crystal, symmetry, case, observed, method, remark, result
Ba2Ir2Al7Sn intermetallic, P2/m, -, -, HSE06, -, cell volume per atom 21.8 Å^3/atom
uranium copper arsenide UCuAs2, P4/nmm, +1.5% biaxial strain in the (001) plane, "UCuAs2 (P4/nmm): net moment = 0.318 μB/atom (by magnetic measurements, on a single crystal)", OFR2, -, magnetic moment 0.55 Bohr magnetons per atom
baddeleyite-type titania, P2_1/c, -, volume = 8.68 Å³/atom (diffraction), r2SCAN, -, cell volume per atom 9.7 Å^3/atom
strontium magnesium selenide SrMg5Se6, C2/m, -, -, HSE06, -, ⟨d⟩ from the Mg site to its 6 NNs 2.775 Å
CsPo, Pbam, "+3% biaxial strain in the (001) plane, other dimensions held", -, HSE06, -, calculated Eg 1.27 eV
YBrClI, P-1, +0.5% uniaxial strain along [010], -, LDA, -, calculated Eg 2.39 eV
Ag3CuSe2, Ibam, -, -, r2SCAN, -, ΔE (vs. R32 phase) 13.75 meV/atom
Sr2ZrSnO6, Pmm2, -, -, r2SCAN, doubtful, calculated min. direct gap 3.719 eV
hafnium aluminum carbide Hf4AlC3, P6_3/mmc, -, -, r2SCAN, -, mass per unit volume 11.12 g/cc; ⟨dNN⟩ 2.347 Å; lattice constant a 3.281 Å; c lattice constant 24.89 Å; ⟨d⟩ from the Al site to its 12 NNs 3.143 Å
ordered Ba0.8Sr0.2O, I4/m, -, -, B3LYP+SOC, -, calculated min. direct gap 3.888 eV
MnAl2Ga intermetallic, P6_3/mmc, spins parallel, -, WC, -, magnetic moment 0.31 Bohr magnetons per atom
W3Se4, P63/m, -, -, r2SCAN, "doubtful: the average over energy may be far from the value at the Fermi level itself, and can even change the other way", D(E) averaged from about 0.4 eV below to about 0.4 eV above EF 0.511 states/eV per atom
Y3NiZn2Al3, P-62m, -1% uniaxial strain along [0001], -, PBEsol, -, D(E) averaged from about 0.2 eV below to about 0.2 eV above EF 0.675 states/eV per atom; E_strain 0.178 meV/atom; uniaxial tensile stress (negative in compression) -0.362 GPa
zinc peroxide (ZnO2), Fm-3m, -, "ZnO2 (Pa-3): band gap = 4.6 eV (nanostructure, optical absorption)", TPSS, -, calculated Eg 0.00 eV
ScAsRu2O6, C2/m, -, -, r2SCAN, -, D(E) averaged from about 0.2 eV below to about 0.2 eV above EF 0.606 states/eV per atom
Co2Pt3Ni2 intermetallic, I4mm, +1.2% uniaxial strain along [110], -, EAM (force field), -, E_strain 0.552 meV/atom; uniaxial tensile stress (negative in compression) 1.179 GPa
UPdIn, P-62m, -, "saturation moment per atom = 0.1 μB (ZrNiAl type, single crystal, square-up +-++- structure below 8.5 K, neutron diffraction)", PBEsol, -, magnetic moment 0.77 Bohr magnetons per atom
ordered Al0.875In0.125N, P-3m1, -, -, MACE-MPA-0 (machine-learned potential), -, cell volume per atom 9.1 Å^3/atom
barium lanthanum niobium oxide Ba2LaNbO6, C2/m, -3% uniaxial strain along [010], -, B1WC, -, calculated min. direct gap 4.632 eV
Cu3In4Sn, P4mm, -, -, rSCAN, doubtful: it includes the strain energy of another functional's geometry, heat of formation 0.12 eV per atom
FeMnCo2Pd8 intermetallic, P-31m, -, -, PBEsol, -, D(E) averaged from about 0.4 eV below to about 0.4 eV above EF 1.031 states/eV per atom; spin polarization P close to the Fermi level -40.43 %; maximum site-projected spin moment 3.611 μB
NbS2, Pa-3, -, "NbS2 (phase not stated): formation enthalpy = -356 kJ/mol, or -1.23 eV/atom (298.15 K)", r2SCAN, doubtful: it includes the strain energy of another functional's geometry, heat of formation -0.80 eV per atom
Ir2Rh3Ag intermetallic, P3m1, +0.75% uniaxial strain along [0001], -, r2SCAN, -, lattice constant a 2.727 Å; c lattice constant 13.58 Å; mass per unit volume 15.21 g/cc; ⟨dNN⟩ 2.682 Å; minimum distance from Rh to its nearest neighbors 2.665 Å; longest Rh–X distance (X = first-shell neighbor) 2.892 Å
titanium oxide TiO3, Cmcm, -, -, B1WC, -, calculated min. direct gap 3.864 eV
MgLa2SiO6, R-3, -, -, vdW-DF-cx, doubtful: it includes the strain energy of another functional's geometry, heat of formation -3.39 eV per atom
FeNi2Ga intermetallic, P4/mmm, at 5 GPa, -, PBEsol, -, change in cell volume -2.384 %
silicon diselenide (SiSe2), P2_1/c, -, -, r2SCAN, -, ⟨d⟩ from the Se site to its 2 NNs 2.292 Å
Pd2AuBi4 intermetallic, R-3m, -, -, mBEEF, doubtful: it includes the strain energy of another functional's geometry, heat of formation -0.28 eV per atom
NbMo intermetallic, Cmmm, -, -, r2SCAN, -, cell volume per atom 16.7 Å^3/atom
MgCdZn5O7, R3m, at 7.5 GPa, -, r2SCAN, -, change in cell volume -4.776 %
Sn4Ge10SiC, P1, -0.75% biaxial strain in the (001) plane, -, GFN1-xTB (tight binding), -, cell volume per atom 23.5 Å^3/atom
CoRuFe16, C2/m, -, -, PBEsol, -, calculated Eg 0.00 eV